Simulation summary

crystal	symmetry	case	expt.	theory	remark	result
In<sub>4</sub>GaPAs<sub>4</sub>	I-4m2, No. 119	-	-	revTPSS	doubtful: so small a gap may close between the k-points	theoretical bandgap energy 0.08 eV
Li<sub>2</sub>GaAlO<sub>4</sub>	C2/m, No. 12	(010) face, film 7.2 angstroms in thickness	-	GGA-PBE	-	ionization potential (IP) 5.83 eV
scheelite-type SrMoO4	I41/a	-	-	PBE0@PBE	-	theoretical E<sub>g</sub>^dir 6.266 eV
Ge<sub>2</sub>Sn	P-3m1, No. 164	neutral Ge-on-Sn antisite (Ge<sub>Sn</sub>), in the tin-rich limit, using a cell of 24 atoms	-	PET-MAD-S 1.6 (machine-learned potential)	-	E<sub>form</sub> -0.42 eV
YScGaN<sub>3</sub>	Imm2, No. 44	-	-	GGA-PBEsol	-	lattice parameter a 3.196 Å; unit cell dimension b 4.663 Å; unit-cell edge length c 9.493 Å; density ρ 5.765 g/cc; ⟨d<sub>NN</sub>⟩ 2.193 Å; average nearest-neighbor distance around Ga (CN = 6) 2.242 Å
SbAsP<sub>2</sub>	P1, No. 1	nanosheet, number of layers: 2	-	SevenNet-l3i5+D3(BJ) (machine-learned potential)	-	cleavage energy 0.76 J/m2
PbSn	R-3m, No. 166	(11-20) face, film 10.2 angstroms in thickness	-	MACE-MPA-0 (machine-learned potential)	-	specific surface energy 0.28 J/m2
In<sub>3</sub>Ga<sub>3</sub>As<sub>5</sub>Sb	P3m1, No. 156	neutral vacancy on the As sublattice (V<sub>As</sub>) (site 2 of 5), calculated in a cell of 48 atoms	-	r²SCAN	-	mean outward displacement of first-shell atoms from the defect site -0.268 Å; displacement d<sub>max</sub> of the most displaced host atom 0.613 Å
InSe	R3m, No. 160	-	band gap 1.25 eV (γ, single crystal, 298 K, PL peak energy, exfoliated multilayer flake about 20 nm thick, photoluminescence)	DFT-LDA	-	theoretical bandgap energy 0.18 eV
SnSi3Ge4	P-43m	-	-	PET-MAD-S 1.6 (machine-learned potential)	-	V/N 23.1 Å^3/atom
InGa<sub>2</sub>PAs<sub>2</sub>	Imm2, No. 44	(100) face, film 8.1 angstroms in thickness	-	HSE06@PBE	-	ionization potential (IP) 5.37 eV
pyrite-type ZnSe2	Pa-3	(110) surface, 6.6 Å film	-	GGA-PBE	-	ionization potential (IP) 5.01 eV
β-Sn-type InSb	-	(100) face, film 11.6 angstroms in thickness	-	GGA-PBEsol	-	⟨d<sub>NN</sub>⟩ 3.013 Å; separation of the film's two opposite outermost atomic planes 9.342 Å; closest atom–atom distance 2.993 Å
orthorhombic tridymite (SiO<sub>2</sub>)	C222<sub>1</sub>, No. 20	-	SiO2 (amorphous): band gap 8.9 eV (approximate)	HSE06@PBE	-	theoretical bandgap energy 7.26 eV
Na<sub>2</sub>TaNbO<sub>6</sub>	C2, No. 5	-	-	MACE-MPA-0+D3(BJ) (machine-learned potential)	-	V/N 13.6 Å^3/atom
HfPdSi	Pnma, No. 62	Sb-on-Si substitution (Sb<sub>Si</sub>), sublattice concentration 1/8	-	PET-OMAD-S+D3(BJ) (machine-learned potential)	-	energy of substitution 1.31 eV
YCuAs<sub>2</sub>	P4/nmm, No. 129	Si-on-As substitution (Si<sub>As</sub>) (4-fold site), sublattice concentration 1/16	-	GGA-PBE	-	energy of substitution 1.01 eV
FeNiZnSn	P4mm, No. 99	-	-	MACE-MPA-0 (machine-learned potential)	doubtful: it relaxed to a cell whose proportions differ from the given one's by over 8%	heat of formation 0.07 eV per atom
MoSSe	P-6m2, No. 187	neutral vacancy on the Se sublattice (V<sub>Se</sub>), calculated in a cell of 24 atoms	MoSSe (Janus 1H monolayer, P3m1): optical gap 1.75 eV (monolayer, 77 K, photoluminescence)	rev-vdW-DF2	-	theoretical widest DOS gap near the Fermi level E<sub>F</sub> 0.349 eV; theoretical electronic gap between occupied and empty levels 0.349 eV
Au<sub>2</sub>GaSn<sub>2</sub>Sb	P-4m2, No. 115	-	-	RPBE+SOC	doubtful	N(E) within ~0.4 eV of E<sub>F</sub> 0.490 states/eV per atom
LaBi	-	slab cut parallel to the (001) plane, approx. thickness 10 Å, Lu instead of the outermost La	-	GGA-PBE	-	⟨d<sub>NN</sub>⟩ 3.176 Å; z<sub>max</sub> − z<sub>min</sub> of the atomic positions 6.694 Å; nearest-neighbour distance from a substitution site to the rest of the slab 3.012 Å
Pb<sub>2</sub>SSe	P3m1, No. 156	(11-20) face, film 7.6 angstroms in thickness	-	GGA-PBEsol	-	CBM depth below vacuum 3.10 eV
Cd2AsCl	P3m1	(11-20) surface, 4.5 Å film	-	r²SCAN	-	ionization potential (IP) 5.70 eV
Ge<sub>4</sub>SnSiN<sub>8</sub>	P1, No. 1	-	-	SevenNet-0 (machine-learned potential)	-	V/N 11.9 Å^3/atom
AgCuNiSn	F-43m, No. 216	(110) face, film 8.7 angstroms in thickness	-	PET-OMat-S (machine-learned potential)	-	specific surface energy 0.78 J/m2
Ge2NPO	Cc	-	-	HSE06@PBE	-	theoretical bandgap energy 3.22 eV
hcp Ir	P6<sub>3</sub>/mmc, No. 194	-	-	WC	doubtful	⟨v<sub>F</sub>⟩ 5.276 10⁵ m/s
cubic ZnTe	-	(110) face, film 10.6 angstroms in thickness	surface energy 0.56 J/m² ((110) face, fracture energy, fracture experiments)	GGA-PBE	doubtful: it includes the strain energy of another functional's geometry	specific surface energy 0.29 J/m2
Sr<sub>2</sub>N	R-3m, No. 166	(11-20) face, film 3.9 angstroms in thickness	-	GGA-PBE	-	specific surface energy 0.38 J/m2
VGe<sub>3</sub>	Pm-3n, No. 223	neutral vacancy on the vanadium sublattice (v<sub>V</sub>), in the vanadium-rich limit, using a cell of 32 atoms	-	PET-OMat-S (machine-learned potential)	-	E<sub>form</sub> 0.75 eV
Hf<sub>3</sub>ZrN<sub>4</sub>	P4/mmm, No. 123	neutral vacancy on the Zr sublattice (V<sub>Zr</sub>), 32-atom cell, μ<sub>i</sub> = μ<sub>i</sub>(pure element)	-	LAK	doubtful: it includes the strain energy of another functional's geometry	E<sub>form</sub> 1.11 eV
Sn<sub>4</sub>GeSeTe<sub>4</sub>	R3m, No. 160	-	-	r²SCAN	-	theoretical E<sub>g</sub>^dir 0.490 eV